cadmium dichloride, sheet by GGA-PBEsol => CBM depth below vacuum 3.92 eV
NbRuCo2 (P4/mmm) by GGA-PBEsol (remark: without LO-TO splitting) => ω_max(Γ) 240 1/cm
Hf2TiVO8 (Cm), -1% biaxial strain in the (100) plane by r²SCAN => a 12.58 Å, b-axis length 3.828 Å, c lattice constant 6.656 Å, volumetric mass density 6.261 g/cm3, average nearest-neighbor distance 1.883 Å, d_min(V–first shell) 1.756 Å
CoNiGeSi (Pmm2), -3% biaxial strain in the (100) plane by SevenNet-0 (machine-learned potential) => E_strained − E_unstrained 12.38 meV/atom, average in-plane stress (tensile positive) -4.354 GPa
Th2BiN2 (I4/mmm) by r²SCAN => mean atomic volume 23.4 Å^3/atom; vs experimental value: volume = 22.62 Å³/atom (diffraction)
CdCoF4 (Cmmm), shear strain of +4.5% between the [001] and [100] directions by PBEsol+U => largest local spin magnetic moment μ_spin 2.836 μB
InGa4YN6 (Cm) by PET-OMAD-S (machine-learned potential) => lowest Γ-point phonon frequency excluding acoustic modes (imaginary reported as negative) 83.17 1/cm
HfTaC2 (P4/mmm), lattice fixed to that of TiTaC2 by PET-MAD-S 1.6 (machine-learned potential) => lowest Γ-point phonon frequency excluding acoustic modes (imaginary reported as negative) 145.1 1/cm
Sc2BiAlO6 (R3) by SevenNet-0 (machine-learned potential) => mean atomic volume 12.1 Å^3/atom
YAlSi2O7 (C2) by MACE-MPA-0 (machine-learned potential) => Hill-averaged shear modulus GH 72.48 GPa, aggregate Young's modulus Y (VRH) 188.1 GPa, ν_VRH 0.298, polycrystalline longitudinal sound velocity 8.137 km/s, polycrystalline shear wave velocity 4.368 km/s, Debye temperature ΘD from the average sound velocity 647.4 K
Bi2VAsO8 (I-4) by PET-OMAD-S (machine-learned potential) => mean atomic volume 12.7 Å^3/atom
anatase TiO2 (I41/amd) by HSE => theoretical band gap 3.57 eV; vs experimental value: band gap = 3.2 eV (anatase)
BaPbSn2O6 (Amm2), (001) plane strained biaxially by +0.5% by r²SCAN => theoretical band gap 1.71 eV
V4AgO10 (Cm) by PBE+U => theoretical k-mesh bandgap (can be wider than the actual bandgap, values under 0.1 eV given as 0) 0.32 eV
Sr2TiVTe6 (P-3m1) by GGA-PBEsol => mean atomic volume 28.8 Å^3/atom
ZrO2 (Pca21), +2% biaxial strain in the (100) plane by GGA-PBEsol (remark: without LO-TO splitting) => ω_max(Γ) 686 1/cm; vs experimental value: unstrained ZrO2 (monoclinic, P21/c): highest zone-centre phonon = 753 cm⁻¹ (powder, Raman spectroscopy)
SiGe (R-3m), uniaxially strained by +1% along [11-20] by GGA-PBEsol (remark: without LO-TO splitting) => ω_max(Γ) 466 1/cm; vs experimental value: Si0.5Ge0.5 (diamond-type random alloy, Fd-3m): highest zone-centre phonon = 490 cm⁻¹ (film, 300 K, Raman scattering)
chalcopyrite zinc silicon diarsenide (I-42d) by PBE+D3 => mean atomic volume 21.6 Å^3/atom
Lu4AlNbO10 (Cc), (001) plane strained biaxially by +1.5% by GGA-PBE => maximum first-shell bond length around aluminum 1.835 Å, strain component in the direction normal to (001) -0.970 %
MoS2, sheet, +4.5% biaxial strain in its plane by revTPSS => CBM depth below vacuum 4.88 eV
AuBiCl4 (Cmmm) by PBE+D3(BJ) => lowest Γ-point phonon frequency excluding acoustic modes (imaginary reported as negative) -99.93 1/cm
CrTaSe4, sheet by GGA-PBE => density of states N(E) averaged over approximately EF ± 0.2 eV 0.364 states/eV per atom, spin polarization near EF 10.36 %, largest local spin magnetic moment μ_spin 2.394 μB
PdNiGeSi (P21/m), (001) plane strained biaxially by +1.5% by vdW-DF-cx => density of states N(E) averaged over approximately EF ± 0.2 eV 0.349 states/eV per atom
MoSSe (P63mc), -0.8% uniaxial strain along [1-100] by PBE+D3(BJ) => strain averaged over the two transverse directions 0.146 %
Fe3Si3P (Pnma) by GGA-PBE => a 18.02 Å, b-axis length 3.348 Å, c lattice constant 5.634 Å
MoSeTe (P-3m1) by PET-OMAD-S+D3(BJ) (machine-learned potential) => mean atomic volume 20.7 Å^3/atom
GeSnS2Se2, sheet by GGA-PBE => CBM depth below vacuum 5.56 eV
LiAgSe (P4/nmm), -1% biaxial strain in the (001) plane by PBE+D3(BJ) => mean atomic volume 17.2 Å^3/atom
B2 caesium iodide by r²SCAN => mean atomic volume 49.1 Å^3/atom; vs experimental value: volume = 47.62 Å³/atom (diffraction)
titanium disulphide (I-42d) by GFN1-xTB (tight binding) (remark: doubtful: it relaxed to a cell whose proportions differ from the given one's by over 8%) => theoretical band gap 1.28 eV; vs experimental value: TiS2 (CdI2 type, P-3m1): band gap = 0.3 eV (single crystal)
Y2MnFeO6 (P-6m2), at 8 GPa by PET-OMat-S (machine-learned potential) (remark: not the ground state) => mean atomic volume 12.3 Å^3/atom
CoNi2Cu (Cmmm) by DFT-LDA => formation enthalpy 0.06 eV per atom